tetragonal AgLaCu (P4/nmm)
functional: DFT-HSE06
remark: without LO-TO splitting
ω_max(Γ): 125 cm^-1

Sr4ZnIn (P4/mmm), -1.2% uniaxial strain along [001]
functional: DFT-PBEsol
remark: without LO-TO splitting
ω_max(Γ): 115 cm^-1

monoclinic Ga3AlBi3As (Pm), same cell size and shape as Ga3AlSb3As
functional: DFT-PBEsol
remark: without LO-TO splitting
ω_max(Γ): 353 cm^-1

tetragonal Ti2Pt2Ni2InAl (P-4m2), +0.5% axial strain in the [001] direction
functional: DFT-PBEsol
remark: without LO-TO splitting
ω_max(Γ): 330 cm^-1

A15 Zr3Au (Pm-3n)
functional: PET-OMat-S (machine-learned potential)
remark: without LO-TO splitting
ω_max(Γ): 231 cm^-1

TiTaP (Pmmn)
functional: DFT-PBEsol
remark: without LO-TO splitting
ω_max(Γ): 381 cm^-1

MoSi2-type Ti2Pd (I4/mmm), -2.25% axial strain in the [100] direction
functional: DFT-PBEsol
remark: without LO-TO splitting
ω_max(Γ): 318 cm^-1

trigonal Mo2Ru (P-3m1)
functional: DFT-HSE06
remark: without LO-TO splitting
ω_max(Γ): 235 cm^-1

ZnO (P3m1)
functional: DFT-PBEsol
remark: without LO-TO splitting
ω_max(Γ): 539 cm^-1
measured: ZnO (P63mc): highest zone-centre phonon = 551.7 cm⁻¹ (single crystal, 10 K, inelastic neutron scattering)

yavapaiite-type BaZrP2O8
functional: DFT-PBEsol
remark: without LO-TO splitting
ω_max(Γ): 1168 cm^-1

rhombohedral Mg2Pd3As (R-3m)
functional: SevenNet-0 (machine-learned potential)
remark: without LO-TO splitting
ω_max(Γ): 257 cm^-1

rhombohedral PbMnF6 (R-3), same cell size and shape as PbReF6
functional: MACE-MPA-0 (machine-learned potential)
remark: doubtful; without LO-TO splitting
ω_max(Γ): 461 cm^-1